Ca1 O3 Ti1 (Amm2, No. 38) by PBE -> ⟨ε∞⟩ 5.644, orientationally averaged refractive index in the long-wavelength limit 2.376 [experiment: Ca1 O3 Ti1 (Pnma): electronic permittivity = 6 (square of refractive index); Ca1 O3 Ti1 (perovskite, Pnma): refractive index = 2.34 (at 589 nm)]
GaS, sheet, on the lattice of GaSe by PET-OMat-S+D3(BJ) (machine-learned potential) -> min. optical phonon freq. at Γ (imag. as negative) 65.35 1/cm
ordered Ga₀.₇₅Al₀.₂₅As (P-4m2, No. 115) by HSE06@PBE -> calculated electronic band gap 1.2 eV [experiment: Ga0.75Al0.25As (alloy, F-43m): band gap = 1.81 eV (film, 300 K, direct, reflectivity)]
ordered Ga₀.₅Al₀.₅P (P-4m2, No. 115) by PBE -> cell volume per atom 21 Å^3/atom
Fe1 O12 Pb4 Ru1 Ta2 (I4/mmm, No. 139), under uniaxial strain of -3% in the [100] direction by PBEsol -> average DOS within approximately ±0.4 eV of the Fermi level 0.181 states/eV per atom, spin polarisation of the electronic states near the Fermi level -58.30 %, maximum local spin moment 3.471 μ_B, strain-induced change in total energy 7.216 meV/atom, uniaxial stress (tension positive) -6.106 GPa
Ag5 Sr2 Zn5 (P6mm, No. 183) by PBE (remark: doubtful) -> average DOS within approximately ±0.4 eV of the Fermi level 0.485 states/eV per atom
Ag5NiSn2 (Pmmn), +0.8% biaxial strain in the (100) plane by PBEsol -> average DOS within approximately ±0.4 eV of the Fermi level 0.390 states/eV per atom, strain-induced change in total energy 0.796 meV/atom, average in-plane stress (tensile positive) 1.032 GPa
orthorhombic CaCl₂ (Pnnm, No. 58) by PBE -> a-axis lattice constant 6.401 Å, cell parameter along the b axis 6.502 Å, c lattice constant 4.196 Å, theoretical density 2.111 g/cm3, mean nearest-neighbour distance 2.761 Å, shortest Cl–X distance (X in the first shell) 2.761 Å [experiment: a = 6.261, b = 6.429, c = 4.167 Å (298 K, X-ray powder diffraction, on the paper's own axes), density = 2.22 g/cm³ (orthorhombic)]